We ran rVV10 on Ti3WSe5Te3 (space group P3m1) and found that its enthalpy of formation is -0.64 eV per atom. We ran GGA-PBE on ordered Ba0.75Sr0.25Si2 (space group R32) and found that its density ρ is 3.998 g/cm3, its avg. NN distance rNN is 2.741 Å, its lattice constant a is 9.457 Å, its lattice parameter c is 11.65 Å, its mean interatomic distance between barium and its 8 nearest neighbouring atoms is 3.391 Å and its mean interatomic distance between strontium and its 8 nearest neighbouring atoms is 3.337 Å. When the (010) surface of CoNiGe2 (space group Pmn21) (5.3 Å film) is calculated with RPBE (remark: doubtful: it includes the strain energy of another functional's geometry), the γ_surf is 1.75 J/m2. We ran PET-OMat-S+D3(BJ) (machine-learned potential) on the (110) zinc-blende gallium antimonide surface (11.0 Å film) and found that its γ_surf is 0.67 J/m2. When Ga3PAs2 (space group Pmn21) is calculated with PET-MAD-S 1.6+D3(BJ) (machine-learned potential), the enthalpy of formation is -0.46 eV per atom. We ran GGA-PBE on a 2D sheet of platinum diselenide and found that its ionization potential (IP) is 5.75 eV. When a neutral silicon monovacancy in NbTa3C3Si (space group Immm) (32-atom cell, from the pure elements) is calculated with GGA-PBE, the defect formation enthalpy ΔHf is -3.12 eV. We ran GGA-PBE on AlScMgO4 (space group R3m) (under +0.5% of biaxial strain in the (0001) plane (on the ordered crystal's own axes)) and found that its lattice constant a is 3.285 Å and its lattice parameter c is 24.96 Å. We ran GGA-PBEsol on a neutral oxygen monovacancy (site 1 of 5) in a sheet of niobia (28-atom cell) and found that its CBM depth below vacuum is 6.47 eV. We ran WC on Bi substituting for Ge (site 1 of 2) in SnGe2SiO8 (space group Cmm2) (1 in 4) (remark: doubtful) and found that its total magnetization of the cell is 0.004 μ_B and its largest single-site spin moment (m_max) is 0.001 μ_B. When the neutral nitrogen self-interstitial in AlB2N3 (space group Cmc21) (48-atom cell) is calculated with PBE+D3(BJ), the total magnetization of the cell is 1 μ_B and the largest single-site spin moment (m_max) is 0.699 μ_B. We ran GGA-PBE on YSc2Al3N6 (space group Cm) and found that its mean interatomic distance between scandium and its 6 nearest neighbouring atoms is 2.243 Å and its mean interatomic distance between aluminum and its 6 nearest neighbouring atoms is 2.205 Å. We ran PET-OMat-S+D3(BJ) (machine-learned potential) on Ga4AlAs5 (space group I-4) and found that its lowest optical phonon frequency at Γ (imaginary shown as negative) is 84.05 1/cm. In experiments on PtTe2 (1T, P-3m1), the work function is 4.65 eV (single crystal, (001) face, ultraviolet photoelectron spectroscopy). We ran GGA-PBE on the (10-10) 1T-platinum ditelluride surface (7.0 Å film) and found that its E_vac − EF is 4.80 eV. When Li3Ag (space group Fm-3m) is calculated with r²SCAN, the density of states N(E) averaged over approximately EF ± 0.4 eV is 0.348 states/eV per atom, the VRH shear modulus G is 7.62 GPa, the VRH Young's modulus is 20.87 GPa and the νH is 0.369. When a 2D sheet of ordered PtSe0.5S1.5 is calculated with GGA-PBE (remark: doubtful), the CBM depth below vacuum is 4.68 eV. When ordered AlP0.5Sb0.5 (space group R3m) is calculated with PW91, the calculated electronic band gap is 0.42 eV. When Sn2SiGe3 (space group Cm) is calculated with GFN1-xTB (tight binding), the B0 is 67 GPa. When a neutral titanium monovacancy (14-fold site) in ordered Zr0.25Ti0.75Si2 (space group C222) (36-atom cell) is calculated with GGA-PBEsol, the density of states N(E) averaged over approximately EF ± 0.4 eV is 0.410 states/eV per atom. As measured, bulk ZnTe (zincblende, F-43m) has a band gap of 2.3 eV. We ran HSE06@PBE on the (110) sphalerite-type zinc telluride surface (8.5 Å film) and found that its calculated electronic band gap is 2.72 eV. We ran GGA-PBEsol on the (100) MnTaGe4 surface (space group C2/m) (8.2 Å film) and found that its density of states N(E) averaged over approximately EF ± 0.2 eV is 0.672 states/eV per atom, its spin polarization near EF is 2.54 % and its largest single-site spin moment (m_max) is 1.749 μ_B. When a sheet of BiSb5Se2Te7 (space group Cm) (1 layer) is calculated with DFT-LDA, the hole effective mass mh* harmonically averaged over directions is 0.383 m_0. We ran MACE-MPA-0 (machine-learned potential) on CaGa4 (space group C2/m) and found that its enthalpy of formation is -0.38 eV per atom. We ran optB88-vdW on a sheet of HfTaTe4 (space group P2/m) (2 layers) and found that its density of states N(E) averaged over approximately EF ± 0.2 eV is 0.533 states/eV per atom. When a neutral tellurium monovacancy (site 6 of 7) in ordered W0.5Mo0.5Se0.25Te1.75 (space group Pm) (24-atom cell, from the pure elements) is calculated with PBE+D3(BJ), the defect formation enthalpy ΔHf is 2.39 eV. We ran rev-vdW-DF2 on substitutional antimony on the tellurium site in ZrHf2Se5Te (space group P3m1) (1 in 4) (remark: doubtful: it includes the strain energy of another functional's geometry) and found that its substitutional energy is 1.33 eV. When FePdSi4 (space group R-3m) is calculated with r²SCAN, the lattice constant a is 3.750 Å and the lattice parameter c is 20.94 Å. When substitutional carbon on the sulfur site in ordered PbTe0.5S0.5 (space group R-3m) (under -1.5% of biaxial strain in the (0001) plane ({111} on the underlying cubic axes), 1 in 7) is calculated with GGA-PBEsol (remark: doubtful: it includes the strain energy of another functional's geometry), the substitutional energy is 5.49 eV. In the lab, unstrained Si (α) shows a band gap of 1.1 eV. When silicon (space group R-3m) (under -2% of biaxial strain in the (111) plane) is calculated with HSE06@PBE, the calculated maximum bandgap in the neighbourhood of the Fermi energy is 0.955 eV and the calculated gap between the highest occupied and lowest unoccupied levels is 0.955 eV. When a 2D sheet of NbTaPdSe6 (space group Cm) (1 layer) is calculated with GGA-PBE, the density of states N(E) averaged over approximately EF ± 0.2 eV is 0.175 states/eV per atom. We ran vdW-DF-cx on orthorhombic platinum silicide and found that its density of states N(E) averaged over approximately EF ± 0.4 eV is 0.255 states/eV per atom. When the (11-20) lead metaantimonate surface (space group P-31m) (10.8 Å film) is calculated with GGA-PBE, the γ_surf is 0.92 J/m2.